DFT results

Within rev-vdW-DF2, Bi2S3 in P21/c (remark: doubtful: it relaxed to a cell whose proportions differ from the given one's by over 8%) is found to have an E_f of -0.38 eV per atom. Measurements on Bi2S3 (Pnma) find a formation enthalpy of -143.2 kJ/mol.
Nb3Se4 in #176 was studied in HSE06, where its E_f equals -1.06 eV per atom.
Within SevenNet-0 (machine-learned potential), Zr4TiMg5 in P4/mmm is found to have a lowest ω_opt(Γ) (< 0 if imaginary) of 52.89 cm^-1.
Within rVV10, C22H12N2O2S in #2 is found to have a unit-cell parameter a of 7.109 Å, a lattice constant b of 10.51 Å, a c of 10.60 Å, a mass density of 1.581 g/cm^3, an average nearest-neighbour interatomic distance of 1.207 Å and a smallest first-neighbour distance of hydrogen of 1.082 Å. In experiments on it, a = 7.175, b = 10.612, c = 10.682 Å (173.1 K, X-ray diffraction, on the paper's own axes).
Within PBEsol, PtNi4Zn in Cmmm (spins ferromagnetic) is found to have an average DOS within approximately ±0.2 eV of the Fermi level of 1.274 states/eV per atom, a spin polarization around the Fermi energy of -54.61 % and a maximum atom-resolved spin moment of 0.467 Bohr magnetons.
LaCrO4 in #88 was studied in PET-OMat-S (machine-learned potential), where its lowest ω_opt(Γ) (< 0 if imaginary) equals 104.3 cm^-1.
C14H4Br6N4 in #2 was studied in HSE06+D3(BJ), where its calculated direct gap E_g,dir equals 3.059 eV, its shear modulus (VRH average) equals 6.49 GPa, its isotropic Young's modulus in the Voigt–Reuss–Hill (VRH) scheme equals 16.50 GPa and its Poisson's ratio (Voigt–Reuss–Hill average) equals 0.271.
Ga5AlN2As4 in P3m1 was studied in r2SCAN, where its unit-cell parameter a equals 3.759 Å, its c equals 18.46 Å, its mass density equals 5.168 g/cm^3 and its average nearest-neighbour interatomic distance equals 2.213 Å.
C10H10Cl2CdN6O2 in #2 was studied in r2SCAN+D3(BJ)-ATM, where its calculated direct gap E_g,dir equals 2.879 eV.
Within r2SCAN, FeAlPb in #107 (remark: doubtful: two programs disagree under PBEsol) is found to have a unit-cell parameter a of 3.284 Å, a c of 10.59 Å and a ⟨d_NN⟩ (Pb site, 10-fold coordination) of 3.167 Å.
Al3PO7 in #160 was studied in r2SCAN, where its unit-cell parameter a equals 7.693 Å, its c equals 6.501 Å, its mass density equals 3.347 g/cm^3 and its average nearest-neighbour interatomic distance equals 1.672 Å.
Hg2Zn6SeSTe6 in #8 was studied in SevenNet-l3i5 (machine-learned potential) (remark: without LO-TO splitting), where its maximum zone-center phonon frequency (no LO-TO splitting) equals 275 cm^-1.
Au12In3Sn in #123 was studied in HSE06, where its average DOS within approximately ±0.4 eV of the Fermi level equals 0.275 states/eV per atom.
Within AM05, chalcopyrite AgAlS2 (ε_biax = +2% in the (100) plane) is found to have an E(ε) − E(0) of 3.460 meV per atom and an average in-plane stress (tensile positive) of 1.358 GPa.
Within HISS, C4O2S4 in P21/c (at 0.5 GPa) is found to have a calculated band gap of 3.90 eV.
Ni2Au2Sn3 in Amm2 was studied in PBEsol, where its average DOS within approximately ±0.2 eV of the Fermi level equals 0.572 states/eV per atom, its shear modulus (VRH average) equals 24.27 GPa, its isotropic Young's modulus in the Voigt–Reuss–Hill (VRH) scheme equals 67.39 GPa, its Poisson's ratio (Voigt–Reuss–Hill average) equals 0.388, its longitudinal acoustic velocity (polycrystalline average) equals 3.466 km s⁻¹ and its aggregate shear-wave velocity V_S equals 1.483 km s⁻¹.
Within r2SCAN+rVV10, ordered Zr0.25Ti0.75Te2 in #166 is found to have a calculated band gap of 0.00 eV.
Within HSE06+D3, BiSe2 in #12 (uniaxial strain ε = -3.6% along [010]) is found to have a maximum first-shell Bi–neighbour separation r_max of 2.972 Å and a mean transverse normal strain of 0.801 %.
Within LDA, Fe2Mn in #164 is found to have a bulk modulus B of 254 GPa.
SrTiV2O8 in #12 was studied in HSE06, where its shortest V nearest-neighbor distance equals 1.635 Å.
Within BLYP, Nb4Au in Fmmm is found to have an average DOS within approximately ±0.2 eV of the Fermi level of 0.890 states/eV per atom.
HAlSO5 in #15 was studied in MACE-MPA-0 (machine-learned potential), where its E_f equals -2.01 eV per atom.
Within r2SCAN, LaLi3Al2 in #191 (uniaxial strain ε = +1% along [11-20]) is found to have a mean transverse normal strain of -1.493 %.
Hf4TeS in P-6m2 (P-6m2 order with 50% unlike pairs) was studied in r2SCAN-L, where its average DOS within approximately ±0.4 eV of the Fermi level equals 0.443 states/eV per atom.